DFT results

α-Si3N4 in P31c, #159, biaxially strained by -3.6% in the (0001) plane, cell otherwise fixed
functional: DFT-PBEsol
calculated band gap: 5.0 eV
lab value: unstrained Si3N4 (P31c): optical gap 5.6 eV (powder, diffuse reflectance edge)

triclinic YInGeSiO7 in P1, #1, (001)-plane biaxial strain: -1%
functional: HSE06@PBE
calculated band gap: 4.9 eV

rhombohedral ZnInAlO4 in R3m, #160
functional: PBE0
calculated band gap: 4.2 eV

cubic HgCdTe2 in F-43m, #216
functional: rev-vdW-DF2
calculated band gap: 0.0 eV

orthorhombic Pt3GeSi in Cmcm, #63, (001)-plane biaxial strain: -2%
functional: DFT-r2SCAN
calculated band gap: 0.0 eV

rock-salt LiI
functional: B3LYP
calculated band gap: 5.7 eV
lab value: band gap 6.1 eV (rock salt, mostly low-temperature values)

InSb3Se6, nanosheet
functional: HSE06@PBE
calculated band gap: 1.0 eV

CuBr, nanosheet, lattice fixed to that of CuI
functional: DFT-PBEsol
calculated band gap: 1.5 eV

cubic MgCdGa4O8 in F-43m, #216, (001)-plane biaxial strain: +2%
functional: DFT-PBE
calculated band gap: 2.0 eV

orthorhombic K4Cl3Br in Pmmm, #47, (010)-plane biaxial strain: -2.4%
functional: DFT (LDA)
calculated band gap: 4.4 eV

rhombohedral Zn2SnSiO6 in R3, #146
functional: r²SCAN+rVV10
calculated band gap: 2.7 eV

monoclinic Zr2SiGeO8 in Cm, #8
functional: DFT-HSE06
calculated band gap: 5.2 eV

cubic C in Fd-3m, #227
functional: DFT-PBE
calculated band gap: 4.2 eV
lab value: band gap 5.4 eV (diamond, 0 K)

WTiS3Te in P3m1
functional: PBE+D3(BJ)
calculated band gap: 0.0 eV

trigonal Mo3SnS5Se3 in P3m1, #156
functional: PBE+D3(BJ)
remark: doubtful: the gap is so narrow that the bands may be crossed or inverted
calculated band gap: 0.1 eV

cubic Rb2NaInF6 in Fm-3m, #225
functional: optB88-vdW
calculated band gap: 5.6 eV